cubic MoCo2 (#227) by EAM (force field) -> modulus of rigidity (Hill average) 70.09 GPa, E_Hill 185.7 GPa, elastic stiffness coefficient c11 247.9 GPa, elastic stiffness coefficient c12 140.2 GPa, elastic stiffness coefficient c44 83.63 GPa, Poisson's ratio (Voigt–Reuss–Hill average) 0.324
trigonal ordered VSe0.5Te1.5 (#164) by PBE+D3(BJ) -> average volume per atom 22.7 Å3/atom
copper monoiodide (CuI), isolated sheet, in-plane uniaxial ε = -1.5%, ⊥ shortest lattice translation by DFT-PBE -> energy difference ΔE with respect to the unstrained lattice 0.861 meV/atom, uniaxial membrane stress (negative in compression) -0.477 N/m
hexagonal KSn2AsBr2 (#187) by DFT-PBEsol -> K_0 31 GPa
Tl2ClBr (R-3m) by MS2 -> average volume per atom 34.5 Å3/atom
rhombohedral lead(II) metasilicate (PbSiO3) (#155) by GW (G0W0@PBEsol) -> computed minimum vertical band gap 1.299 eV
orthorhombic H2MnFeO4 (#26), -1.5% axial strain along [010] at fixed cross-section by DFT-r2SCAN -> computed energy band gap 0.00 eV
tetragonal lead(II) titanate (#99), external pressure of 4 GPa by DFT-PBEsol -> directionally averaged hole effective mass (harmonic mean) 0.434 m₀
tetragonal Ni3Fe (#139), -0.75% strain applied along the [110] axis by DFT-PBE -> average volume per atom 11.1 Å3/atom; vs experiment: unstrained Ni3Fe (Pm-3m): volume = 11.14 Å³/atom (diffraction)
In3NSb2 (Immm), at 4.5 GPa by PBE+D3(BJ) -> density of electronic states g(E) within roughly 0.2 eV on either side of the Fermi level 0.319 states/eV per atom
α-elemental tin (#227) by DFT-PBEsol -> Poisson's ratio (Voigt–Reuss–Hill average) 0.275, Vickers hardness (empirical model) 3.346 GPa, longitudinal wave velocity of the polycrystalline aggregate 3.558 km/s, speed of sound (shear waves, polycrystal) 1.981 km/s, Debye temperature (elastic) 201.0 K; vs experiment: Debye temperature = 210 K (gray, calorimetric, low-temperature limit); Sn (I41/amd): Vickers hardness = 0.069 GPa (microhardness), longitudinal speed of sound = 3.32 km/s (298 K), transverse speed of sound = 1.61 km/s; Sn (beta (white tin), I41/amd): Poisson's ratio = 0.33
CdI2-type hafnium(IV) sulfide by DFT-HSE06 -> computed energy band gap 1.84 eV; vs experiment: band gap = 2.0 eV (indirect)
Cs2ClBr (P4mm), -1.5% biaxial strain in the (001) plane, other dimensions held by DFT-PBE (remark: doubtful) -> directionally averaged hole effective mass (harmonic mean) 1.809 m₀
berlinite (aluminium orthophosphate) (#152), -1.5% strain applied along the [11-20] axis by DFT-PBEsol -> ⟨ε_⊥⟩ 0.200 %
Ta2Ru2CN3 (C2/m) by DFT-PBEsol -> density of electronic states g(E) within roughly 0.2 eV on either side of the Fermi level 0.443 states/eV per atom
zinc-blende ZnS (F-43m), -1.2% biaxial strain in the (001) plane by DFT-PBEsol -> lowest zone-center optical phonon frequency (negative if imaginary) 283.6 cm^-1
rhombohedral ordered NiSi0.25Ge0.75 (#146) by r²SCAN+rVV10 (remark: doubtful: it includes the strain energy of another functional's geometry) -> formation energy from the elements -0.15 eV per atom
tetragonal Pb2SnRuO6 (#123) by DFT (LDA) -> formation energy from the elements -1.44 eV per atom
monoclinic In3FeO6 (#7) by PBE+U -> formation energy from the elements -1.88 eV per atom
tetragonal Fe5Pt2Ni3 (#123), ε_biax = +1% in the (001) plane by DFT-PBEsol -> average volume per atom 12.0 Å3/atom
hexagonal TaWSe4 (#187), biaxially strained by +1.5% in the (0001) plane, cell otherwise fixed by rev-vdW-DF2 -> mean NN distance 2.587 angstrom, smallest first-neighbour distance of tantalum 2.602 angstrom, first-shell Ta bond distance (max.) 2.602 angstrom
Hf2TiN3 (P-3m1) by DFT-PBE -> density 11.18 g/cm3, mean NN distance 2.216 angstrom, a 3.163 angstrom, unit-cell parameter c 7.661 angstrom, average of the 6 shortest interatomic distances from the Ti site 2.191 angstrom
tetragonal GdAuSb2 (#129) by MACE-MPA-0 (machine-learned potential) (remark: without LO-TO splitting) -> highest phonon wavenumber at q = 0 (without LO–TO splitting) 128 cm^-1
orthorhombic Tl3VF8 (#63) by DFT-r2SCAN -> maximum local spin moment 0.000 Bohr magnetons
hexagonal carborundum (SiC) (#187) by DFT-PBE -> average volume per atom 9.1 Å3/atom; vs experiment: SiC (R3m): volume = 10.33 Å³/atom (diffraction)
trigonal ordered InAs0.5Sb0.5 (#156) by DFT-PBE -> average volume per atom 33.0 Å3/atom
tetragonal RuCuAl2 (#123) by SevenNet-0 (machine-learned potential) (remark: without LO-TO splitting) -> highest phonon wavenumber at q = 0 (without LO–TO splitting) 343 cm^-1
trigonal Ga3P2As (#156), at the lattice parameters of In3P2As by DFT-PBE (remark: without LO-TO splitting) -> highest phonon wavenumber at q = 0 (without LO–TO splitting) 271 cm^-1
trigonal ordered NbS1.25Se0.75 (#156), ε_biax = +1% in the (0001) plane by rev-vdW-DF2 (remark: doubtful) -> density of electronic states g(E) within roughly 0.4 eV on either side of the Fermi level 0.706 states/eV per atom
trigonal zinc silicon nitride (ZnSiN2) (#156), +0.8% strain applied along the [1-100] axis by HSE06@PBE -> computed minimum vertical band gap 2.178 eV
hexagonal Cr4ZnSnC2 (#187) by SevenNet-l3i5 (machine-learned potential) -> modulus of rigidity (Hill average) 53.27 GPa, E_Hill 143.5 GPa, elastic stiffness coefficient c11 249.2 GPa, elastic stiffness coefficient c12 122.5 GPa, elastic stiffness coefficient c13 106.2 GPa, elastic stiffness coefficient c33 237.6 GPa
monoclinic Ge8S3Se2Te3 (#12), external pressure of 1.5 GPa by DFT-PBE -> average volume per atom 22.6 Å3/atom